DFT results

## AlBSb2 (space group R3m)
DFT (PBE) results
DOS within ~0.4 eV of E_F: 0.085 states/eV per atom

## MoP (space group P-6m2), (11-20) surface, 8.0 Å film
DFT (PBEsol) results
surface energy γ: 2.77 J m⁻²

## TiVO4 (space group I-4m2), (100) facet, 5.6 Å film
DFT (PBE) results
net spin moment: 0.13 Bohr magnetons per atom

## Pb5Se2Te3 (space group C2/m), (010) facet, 6.3 Å film
revPBE results
EA: 3.11 eV

## Cu4Br3Cl (space group P-43m)
DFT (PBEsol) results
longitudinal sound velocity v_l (polycrystalline): 3.697 km/s
transverse sound velocity v_t of the polycrystalline aggregate: 1.489 km/s
Debye characteristic temperature from elastic data: 182.1 K

## Al2NP (space group R3m)
DFT (PBEsol) results
unit cell dimension a: 3.445 angstrom
c: 17.44 angstrom

## As2Se3, substitutional Sb on the Se site (SbSe) (site 3 of 3) in a sheet, 1 in 18
DFT (PBE) results
remark: doubtful
ΔE_sub: 1.12 eV

## HfMoAs2 (space group Imm2), (010) facet, 7.1 Å film
r2SCAN meta-GGA results
electron work function: 4.48 eV

## FeCoB2 (space group Pmn2_1), (100) facet, 9.0 Å film
DFT (PBE) results
net spin moment: 0.28 Bohr magnetons per atom

## Ga2AlAs3 (space group P-4m2)
DFT (PBEsol) results
unit cell dimension a: 4.011 angstrom
c: 16.98 angstrom

## Ga5As4Sb (space group Cm), neutral vacancy on the As sublattice (VAs) (site 2 of 4), 30-atom cell, from the pure elements
r2SCAN meta-GGA results
remark: doubtful
defect formation energy: 3.55 eV

## Li3GaAl2O6 (space group C2/m), (100) facet, 13.0 Å film
revPBE results
EA: 2.30 eV

## BN (space group Fmm2), sheet, 5 layers
DFT-LDA results
computed VBM–CBM gap: 4.15 eV
measured: BN (hexagonal, trilayer, P63/mmc): band gap 6.2 eV (few layers, doped, 3 layers, 4.7 K, scanning tunnelling spectroscopy)

## Zn3CdSn2O8 (space group Pm)
DFT (PBEsol) results
computed VBM–CBM gap: 0.71 eV

## ZrSnS4 (space group P2/m), 2D slab, 2 layers
HSE03 results
computed minimum direct energy gap: 1.563 eV

## SiGe (space group R-3m), (10-10) facet, 4.6 Å film, hydrogen-capped
HSE06@PBE results
computed minimum direct energy gap: 2.782 eV

## Zr3VC4 (space group Pm-3m), Ta substituting for V, 1 in 4
r2SCAN meta-GGA results
DOS within ~0.4 eV of E_F: 0.328 states/eV per atom

## B1 TiC
PW91 results
DOS within ~0.4 eV of E_F: 0.157 states/eV per atom

## HfS2 (space group P6_3/mmc), 2D slab, 2 layers
rev-vdW-DF2 results
valence band maximum below the vacuum level: 6.80 eV

## SnPtS4 (space group C2/m)
MS2 results
harmonic average of the effective mass of holes over crystal directions: 0.602 m0

## TaTe4 (space group P4/mcc), (100) facet, 6.6 Å film
DFT (PBE) results
electron work function: 4.77 eV

## In3PAsSb (space group Imm2), (100) facet, 6.6 Å film
vdW-DF-cx results
computed minimum direct energy gap: 0.647 eV

## BaPd2PAs (space group P4mm)
DFT (PBE) results
mean atomic volume: 21.9 Å³ per atom

## GaAl3As4 (space group P-3m1), substitutional Ge on the Al site (GeAl) (site 2 of 2), 1 in 12
SevenNet-0 (machine-learned potential) results
ΔE_sub: 0.71 eV

## Pd3PtAs8 (space group R-3)
r2SCAN meta-GGA results
ρ_calc: 8.466 g/cm³
nearest-neighbor distance averaged over all atoms: 2.451 angstrom
unit cell dimension a: 8.515 angstrom
c: 10.44 angstrom
average distance from Pt to its 6 nearest neighbors: 2.512 angstrom
average distance from Pd to its 6 nearest neighbors: 2.516 angstrom

## 4H-ZnS, substitutional In on the Zn site (InZn) (site 2 of 2), 25% In
HSE06 hybrid DFT results
computed largest energy gap near the Fermi level: 0.885 eV
computed E_gap (HOMO-LUMO): 0.000 eV
measured: undoped ZnS (4H, P63mc): band gap 3.85 eV

## AlB3P2As2 (space group R3m)
DFT-LDA results
elastic stiffness c33: 321.1 GPa
elastic stiffness c44: 77.76 GPa
ν (Hill average): 0.200
Vickers hardness (empirical model): 14.52 GPa
longitudinal sound velocity v_l (polycrystalline): 8.090 km/s
transverse sound velocity v_t of the polycrystalline aggregate: 4.953 km/s

## MgCd2S3 (space group Imm2)
DFT (PBEsol) results
mean atomic volume: 24.0 Å³ per atom

## CoPtB (space group Fmmm)
DFT (PBE) results
remark: doubtful: the average over energy may be far from the value at the Fermi level itself, and can even change the other way
DOS within ~0.4 eV of E_F: 0.861 states/eV per atom
spin polarisation in the vicinity of the Fermi level: -48.79 %

## In5AlAs6 (space group P1), neutral In-on-As antisite defect (InAs) (site 5 of 6), 24-atom cell, from the pure elements
RPBE results
remark: doubtful: it includes the strain energy of another functional's geometry
defect formation energy: 2.44 eV

## W4Ag (space group I4/mmm)
DFT (PBEsol) results
mean atomic volume: 16.0 Å³ per atom

## LiAg2Ga (space group Fm-3m), neutral Li-on-Ga antisite defect (LiGa), 32-atom cell
DFT (PBEsol) results
DOS within ~0.4 eV of E_F: 0.267 states/eV per atom